Simulation summary

Compound; Space group; System; Functional; Remark; Result; lab value
AgAsO3; C2/m, No. 12; -; DFT-PBEsol; -; separation of the closest pair of atoms 1.845 Å; -
zirconium gold germanide (ZrAuGe2); P4/nmm, No. 129; Al atom occupying a Ge lattice site (Al_Ge) (next to 4 Ge and 4 Zr), 1 in 16; SevenNet-l3i5 (machine-learned potential); -; substitution energy -0.23 eV; -
La3AgAl3Ge2; P-62m; (10-10) surface, 12.6 Å film; DFT-r2SCAN; -; density of electronic states g(E) within roughly 0.2 eV on either side of the Fermi level 0.417 states/eV per atom; -
Ti-Ni-Cu compound Ti4NiCu; P4/mmm, No. 123; Zn atom occupying a Ni lattice site (Zn_Ni), 1 in 4; r2SCAN+rVV10; -; density of electronic states g(E) within roughly 0.4 eV on either side of the Fermi level 0.718 states/eV per atom; -
ordered Hf0.6Zr0.4Se2; -; Sn atom occupying a Zr lattice site (Sn_Zr) in a sheet, 1 in 4; DFT-HSE06; -; "calculated largest E_g near the Fermi energy 0.866 eV; calculated E_LUMO − E_HOMO 0.866 eV"; -
Cu2GeS3; Imm2, No. 44; -; optB88-vdW; -; density of electronic states g(E) within roughly 0.4 eV on either side of the Fermi level 0.135 states/eV per atom; -
copper nickel zinc germanide (CuNiZn2Ge); P2/m, No. 10; -; DFT-PBEsol; -; density of electronic states g(E) within roughly 0.4 eV on either side of the Fermi level 0.281 states/eV per atom; -
manganese beryllium telluride (MnBeTe2); Cm, No. 8; -; LC-ωPBE; not the ground state; calculated bandgap energy 5.99 eV; -
Ti3Rh2Pt2; C2/m; -; DFT-PBEsol; -; volume 14.7 Å³/atom; -
Au-Cu-Sn compound AuCu2Sn3; R-3, No. 148; (11-20) facet, 3.6 Å film; HSEsol; -; calculated bandgap energy 0.00 eV; -
silver tin antimonide (AgSn2Sb); R-3m, No. 166; Bi atom occupying a Sn lattice site (Bi_Sn), 1 in 14; DFT-r2SCAN; -; substitution energy 0.01 eV; -
ordered PdSe0.5S1.5; Pc, No. 7; two-dimensional structure, 3 layers; DFT-HSE06; -; CBM depth below vacuum 4.47 eV; -
Al2Ge2O7; P2_1/m, No. 11; neutral Ge monovacancy (V_Ge) (site 1 of 2), 44-atom cell; DD-r2SCANH; doubtful; calculated largest E_g near the Fermi energy 5.056 eV; -
hafnium zirconium tin oxide (HfZr2SnO8); P-42m, No. 111; -; Hartree-Fock; -; ΔE_mix vs. P-43m Zr3SnO8 and P-43m Hf3SnO8 -0.926 meV atom⁻¹; -
α-Zn3V2O8; -; Re atom occupying a vanadium lattice site (Re_V), 1 in 4; DFT (LDA); -; "total spin moment m_s of the cell 1.999 μB; largest on-site spin moment 1.151 μB"; -
Au-Zn-Al compound Au5Zn2Al2; C2/m, No. 12; (010) facet, 4.4 Å film; DFT-HSE06; -; density of electronic states g(E) within roughly 0.2 eV on either side of the Fermi level 0.225 states/eV per atom; -
CuCd2GaS4; Cm; -; HSE03; -; calculated E_g (direct) 0.949 eV; -
Pb2CdSeTe2(010) slab; Imm2, No. 44; 9.3 Å film; DFT (LDA); -; CBM depth below vacuum 4.45 eV; -
lanthanum samarium nitride (La3SmN4); Pm-3m, No. 221; -; DFT-HSE06; -; "Poisson's ratio (Hill) 0.223; v_L (polycrystal) 5.441 km/s; isotropic aggregate V_S 3.248 km/s; elastic Debye temperature θ_D 408.8 K"; -
TiAgIn; C2/m; -; BEEF-vdW; -; "density of electronic states g(E) within roughly 0.2 eV on either side of the Fermi level 0.720 states/eV per atom; spin polarization around the Fermi energy -27.24 %; largest on-site spin moment 0.512 μB"; -
SiO2; P6_322, No. 182; Au atom occupying a Si lattice site (Au_Si), 1 in 12; optB88-vdW; -; "total spin moment m_s of the cell 3 μB; largest on-site spin moment 1.056 μB"; -
Sr3MgP; Pm-3m; Se substituting for P, 1 in 8; DFT-r2SCAN; doubtful; substitution energy -1.30 eV; -
CuBC4N4; P-43m, No. 215; W atom occupying a Cu lattice site (W_Cu), 1 in 4; DFT-HSE06; doubtful; calculated largest E_g near the Fermi energy 1.265 eV; -
ordered In0.2Ga0.8As0.8Sb0.2(010) slab; Cm, No. 8; 4.1 Å film; DFT (LDA); -; CBM depth below vacuum 3.79 eV; -
Cr2Pt6B; -; (111) film, about 14 Å thick (on the ordered crystal's own axes), with V for the outermost Cr; DFT-HSE06; -; calculated bandgap energy 0.00 eV; -
FrK2NbO4; I-42m; (100) surface, 13.0 Å film; DFT-HSE06; -; CBM depth below vacuum 1.92 eV; -
In5AlAs6; P31m; (10-10) surface, 19.1 Å film; DFT-PBEsol; -; surface energy 0.50 J/m2; -
AgInSe2; R-3m; Sc substituting for In, 1 in 7; SCAN; -; density of electronic states g(E) within roughly 0.4 eV on either side of the Fermi level 0.231 states/eV per atom; -
wolframite-type NiMoO4; P2/c; Rh substituting for Mo, 1 in 8; DFT-r2SCAN; not the ground state; "calculated largest E_g near the Fermi energy 0.645 eV; calculated E_LUMO − E_HOMO 0.341 eV"; undoped NiMoO4 (P2/c): band gap = 1.7 eV (polycrystal, 295 K, optical reflectance edge)
Nb3V2C2N3; P3m1, No. 156; neutral vanadium antisite on the Nb site (site 3 of 3), 40-atom cell, from the pure elements; DFT-r2SCAN; -; E_f 0.21 eV; -
hafnium silicide (Hf3Si2); -; thin film exposing the (101) face, about 8 Å thick, with Zr for the outermost Hf; DFT-HSE06; -; WF 3.65 eV; -
ordered Mg0.375Cd0.125Zn0.5S; P3m1, No. 156; Bi atom occupying a Mg lattice site (Bi_Mg) (site 1 of 3), 1 in 9; optB86b-vdW; doubtful: it includes the strain energy of another functional's geometry; substitution energy 4.10 eV; -